First-principles data

When TiSiO4 (titanium orthosilicate) in I41md is calculated with SevenNet-0+D3(BJ) (machine-learned potential) (remark: without LO-TO splitting), the highest-frequency Γ mode without LO–TO splitting is 893 cm⁻¹.
When hexagonal cadmium telluride in P63mc (uniaxial strain ∥ [1-100]: -1%) is calculated with LDA, the electron effective mass is 0.06 mₑ. Measurements on unstrained CdTe (F-43m) find an electron mass of 0.11 m_e (density-of-states).
When RuNiAl4 in R-3m is calculated with PET-OMat-S (machine-learned potential), the volume per atom is 16.1 Å³ per atom.
We ran rev-vdW-DF2 on HfNbSe2Te2 in P3m1 and found that its density of states within about 0.2 eV of the Fermi energy is 0.627 states/eV per atom.
When Ti2SiN in R-3m (+0.75% biaxial strain parallel to (11-20)) is calculated with r2SCAN, the density of states within about 0.2 eV of the Fermi energy is 0.641 states/eV per atom, the mean magnitude of the group velocity on the Fermi surface is 4.152 10⁵ m/s, the E(ε) − E(0) is 1.325 meV/atom and the half-trace of the in-plane stress tensor (compression negative) is 2.305 GPa.
When KAg3O2 in P-3m1 is calculated with MACE-MPA-0 (machine-learned potential), the ΔHf is -0.44 eV per atom.
When PbSnOF2 in Pmmn is calculated with r2SCAN, the calculated energy band gap is 2.43 eV.
We ran PET-OMat-S+D3(BJ) (machine-learned potential) on Sn5ZnO6 in Pmm2 (uniaxial strain ∥ [010]: +2%) and found that its volume per atom is 17.2 Å³ per atom.
We ran PBE on double perovskite strontium magnesium tungstate in I4/m (-2% biaxial strain parallel to (001)) (remark: doubtful) and found that its mh* (harmonic average over directions) is 2.237 mₑ.
When cubic barium titanate is calculated with CHGNet 0.3.0 (machine-learned potential), the total energy with respect to the Amm2 structure is 14.37 meV/atom.
When RbAu3Se2 in P-3m1 (+1.2% biaxial strain parallel to (0001)) is calculated with PET-OMat-S (machine-learned potential), the volume per atom is 32.5 Å³ per atom. Experimentally, unstrained RbAu3Se2 (P-3m1) has a volume of 28.17 Å³/atom (diffraction).
When zinc-blende AlAs in F-43m (+1.6% biaxial strain in the (110) plane, other dimensions held) is calculated with GW (G₀W₀@PBEsol), the calculated energy band gap is 1.92 eV. When unstrained AlAs (F-43m) is measured, the band gap is 2.2 eV (0 K).